C6H4Cl8N2P4 (P21/c): theory against experiment

Volume
- calculated, r²SCAN+rVV10: 18.28 Å³/atom
- measured: 18.60 Å³/atom (100 K, diffraction)